Computed values

TaSbO<sub>5</sub> in I4mm, at 4.5 GPa by PET-OMat-S (machine-learned potential) → average volume per atom 18.1 Å3/atom
ordered AgTa<sub>0.5</sub>Nb<sub>0.5</sub>O<sub>3</sub> in R3 by DFT-PBE → mass per unit volume 7.767 g cm⁻³, average nearest-neighbour interatomic distance 2.033 Å, a-axis length 5.569 Å, unit-cell parameter c 13.98 Å, mean bond length between the Ag site and its 6 nearest neighbours 2.609 Å
ordered Ga<sub>0.75</sub>Al<sub>0.25</sub>N in Cm, +2.4% axial strain in the [001] direction by DFT-PBEsol → elastic strain energy 5.759 meV per atom, σ (uniaxial, tension positive) 7.040 GPa
Sc2SeTe2, sheet by DFT-PBEsol (remark: doubtful) → IP 5.33 eV
antifluorite Mg2Sn in Fm-3m by DFT (r2SCAN) → average volume per atom 25.6 Å3/atom; vs observed: volume 25.80 Å³/atom (diffraction)
TlPb<sub>2</sub> in P6/mmm by DFT-PBE → average volume per atom 32.0 Å3/atom
GaNbS<sub>2</sub>Se<sub>2</sub> in Pm by DFT (LDA) → theoretical band gap 0.00 eV
calcium fluoride in Fm-3m, (001) biaxial strain, ε = +1.2% by DFT (LDA) → theoretical band gap 6.87 eV; vs observed: unstrained CaF2 (Fm-3m): band gap 12.6 eV
BaAg<sub>2</sub>SnSe<sub>4</sub> in I222 by r2SCAN+rVV10 → theoretical band gap 0.46 eV; vs observed: band gap 1.42 eV (orthorhombic)
CsCl-type AuLi in Pm-3m by DFT (LDA) (remark: doubtful) → average v<sub>F</sub> 9.154 10⁵ m/s
CsGeIBr2 in P4/mmm by DFT (r2SCAN) → formation energy -1.23 eV/atom
FePtNi<sub>6</sub> in P4/mmm by EAM (force field) → VRH shear modulus G 71.00 GPa, aggregate Young's modulus Y (VRH) 188.9 GPa, elastic stiffness constant C<sub>11</sub> 241.6 GPa, elastic stiffness constant C<sub>12</sub> 158.5 GPa, elastic stiffness constant C<sub>13</sub> 163.7 GPa, elastic stiffness constant C<sub>33</sub> 218.6 GPa